Computed values

Crystal & Space group & Method & Theoretical bandgap energy [eV] & lab value \\
\hline
CsTlBa$_{2}$V$_{2}$O$_{8}$ & No. 4 & r²SCAN & 4.05 & - \\
RhSbTe & No. 198 & HSE & 0.75 & - \\
La$_{3}$BiS$_{6}$ & No. 148 & HSE & 3.07 & - \\
Pt2TiO6 & Pbcn & HSE & 2.72 & - \\
In$_{2}$SnSe$_{3}$ & No. 156 & HSE & 0.81 & - \\
Y$_{11}$Fe$_{12}$C$_{18}$ & No. 25 & r²SCAN & 0.00 & - \\
In$_{2}$GeSe & No. 122 & HSE & 0.39 & - \\
Sn$_{2}$P$_{2}$S$_{6}$ & No. 148 & HSE06+D3 & 2.02 & - \\
IrSi$_{3}$As$_{3}$ & No. 31 & r²SCAN & 0.34 & IrSi3As3 (Cm): band gap 1.2 eV (powder, diffuse reflectance) \\
Fe$_{5}$AlS$_{8}$ & No. 156 & r²SCAN & 0.00 & - \\
pyrite-type MnTe$_{2}$ & - & HSE & 0.46 & - \\
Be$_{2}$InGa$_{3}$Sn$_{2}$As$_{8}$ & No. 81 & HSE & 1.34 & - \\